PET-OMat-S (machine-learned potential) run on monoclinic ordered RbK0.5Na0.5CuP (Pm) finished: G_Hill = 6.31 GPa, E_VRH = 17.26 GPa, Poisson's ratio from the Hill-averaged bulk and shear moduli = 0.367, isotropic aggregate V_P = 3.056 km/s, shear sound speed (polycrystalline) = 1.401 km/s, Debye temperature from elastic constants = 156.2 K
PBEsol run on rhombohedral CaSn2Bi2 (R-3m) finished: stiffness matrix element C33 = 47.44 GPa, stiffness matrix element C44 = 32.92 GPa, Poisson's ratio from the Hill-averaged bulk and shear moduli = 0.258, isotropic aggregate V_P = 3.087 km/s, shear sound speed (polycrystalline) = 1.762 km/s, Debye temperature from elastic constants = 184.7 K
MS1 run on tetragonal ScMnPt2 (P4/mmm) finished: volume per atom = 16 Å³/atom
HSE06+D3 run on triclinic C6H10Cl4N4Pt (P-1), at 1.5 GPa finished: lattice parameter a = 6.900 angstrom, unit-cell edge length b = 6.875 angstrom, c = 7.101 angstrom, crystallographic density D_x = 2.714 g/cm3, mean nearest-neighbor separation = 1.270 angstrom, minimum first-shell distance around Cl = 2.060 angstrom; vs observed: C6H10Cl4N4Pt (P-1): a = 7.022 Å (293 K, powder X-ray diffraction, on the paper's own axes)
PBEsol+SOC run on Ti2PtAl3 (P63/mmc), +1% biaxial strain in the (0001) plane (remark: doubtful) finished: net magnetic moment μ = 0.1 Bohr magnetons per atom
rVV10 run on monoclinic C26H16O2 (P21/c), +3% biaxial strain in the (010) plane, other dimensions held finished: orientationally averaged effective hole mass (harmonic average) = 2.144 m0, energy relative to the unstrained structure = 1.167 meV per atom, mean in-plane stress (negative in compression) = 0.588 GPa
r2SCAN run on tetragonal Ta4VMn5 (P4/mmm), +2% biaxial strain in the (001) plane, other dimensions held finished: mean nearest-neighbor separation = 2.635 angstrom, minimum first-shell distance around Ta = 2.655 angstrom, longest Ta–X distance (X = first-shell neighbor) = 3.072 angstrom
LDA run on CrRuTe (Cmcm), at 4 GPa finished: theoretical band-gap energy = 0.0 eV
PET-OMat-S (machine-learned potential) run on Sc2HfZr2Co2 (P1), -2% uniaxial strain along [100] finished: volume per atom = 19 Å³/atom
PBEsol run on trigonal VRu2HfN4 (P3m1) finished: density of states N(E) averaged over approximately E_F ± 0.2 eV = 0.548 states/eV per atom
PBEsol+SOC run on monoclinic C8H28F10N4O2Ti2 (P21/c), at 2.5 GPa (remark: not the ground state; doubtful) finished: maximum site-projected spin moment = 0.000 μB
r2SCAN run on monoclinic LaZnSi2 (P21/m), +1.5% uniaxial strain along [100] finished: lattice parameter a = 4.509 angstrom, unit-cell edge length b = 4.265 angstrom, c = 8.674 angstrom, crystallographic density D_x = 5.370 g/cm3, mean nearest-neighbor separation = 2.620 angstrom, minimum first-shell distance around Zn = 2.415 angstrom
r2SCAN run on HfZrIr2Co2In2 (P-4m2), -0.8% biaxial strain in the (001) plane finished: net magnetic moment μ = 0.3 Bohr magnetons per atom
LAK run on tetragonal Fe4AlSi3 (P4/mmm) (remark: doubtful: the k-mesh, or the interpolation on it, may be too coarse) finished: density of states N(E) averaged over approximately E_F ± 0.2 eV = 0.256 states/eV per atom
PBEsol run on tetragonal MgC2 (P42/mnm), +0.75% biaxial strain in the (110) plane finished: volume per atom = 13 Å³/atom
HSE06+D3(BJ) run on Al2Br3I3 (P-6), at 3 GPa finished: theoretical direct gap E_g,dir = 3.334 eV
PBEsol run on Si2CGe (Cm), -1.5% biaxial strain in the (001) plane finished: density of states N(E) averaged over approximately E_F ± 0.4 eV = 0.179 states/eV per atom, energy relative to the unstrained structure = 4.652 meV per atom, mean in-plane stress (negative in compression) = -2.985 GPa
r2SCAN run on cubic InGe (F-43m) finished: density of states N(E) averaged over approximately E_F ± 0.2 eV = 0.663 states/eV per atom, Fermi velocity averaged over the Fermi surface = 7.125 10⁵ m/s, stiffness matrix element C11 = 43.75 GPa, stiffness matrix element C12 = 47.64 GPa, stiffness matrix element C44 = 0.95 GPa
r2SCAN run on PbMn2Cl6 (P-31m), +2% uniaxial strain along [0001] (remark: doubtful) finished: orientationally averaged effective hole mass (harmonic average) = 1.520 m0
PET-MAD-S 1.6+D3(BJ) (machine-learned potential) run on tetragonal Ca3AsBrCl2 (P4/mmm) finished: volume per atom = 27 Å³/atom
LDA run on rhombohedral Ca4Co3Ir3Pb2 (R-3m), +3% biaxial strain in the (0001) plane finished: theoretical band-gap energy = 0.0 eV
BEEF-vdW run on trigonal GeGaBiSe (P3m1) (remark: doubtful) finished: orientationally averaged effective hole mass (harmonic average) = 0.301 m0
TM run on Ga2Al6P6BiSb (Cm), at 1 GPa (remark: doubtful: the average over energy may be far from the value at the Fermi level itself, and can even change the other way) finished: density of states N(E) averaged over approximately E_F ± 0.4 eV = 0.103 states/eV per atom
PBEsol run on monoclinic NaMnSi2O6 (C2/c), spins alternating (001) planes finished: net magnetic moment μ = 0.0 Bohr magnetons per atom
HSE06 run on hexagonal Zr3ReAl3Si2 (P-62m), +3% uniaxial strain along [0001], other dimensions held finished: density of states N(E) averaged over approximately E_F ± 0.2 eV = 0.433 states/eV per atom, energy relative to the unstrained structure = 12.10 meV per atom, axial stress under uniaxial loading (tensile positive) = 7.378 GPa
rev-vdW-DF2+SOC run on tetragonal Mn5FeCo4 (P4/mmm) finished: density of states N(E) averaged over approximately E_F ± 0.2 eV = 0.949 states/eV per atom, maximum site-projected spin moment = 2.723 μB, maximum absolute m_orb over all atomic sites = 0.046 μB
MACE-MPA-0 (machine-learned potential) run on rhombohedral ScYO3 (R-3) finished: formation enthalpy = -3.6 eV atom⁻¹
PBEsol run on tetragonal RbMg4As3 (P4/mmm) finished: theoretical direct gap E_g,dir = 1.167 eV
PBEsol run on tetragonal Al2SiO (I-42d) finished: theoretical band-gap energy = 0.0 eV
EAM (force field) run on orthorhombic CoPd2 (Pnma) (remark: without LO-TO splitting) finished: highest phonon wavenumber at q = 0 (without LO–TO splitting) = 238 cm-1
HISS run on monoclinic ordered Ta1.5Nb0.5Ru (Pm) finished: density of states N(E) averaged over approximately E_F ± 0.4 eV = 0.513 states/eV per atom
WC run on Y4AuHg (P4/mmm), on the lattice of Y4AuZn finished: density of states N(E) averaged over approximately E_F ± 0.2 eV = 1.747 states/eV per atom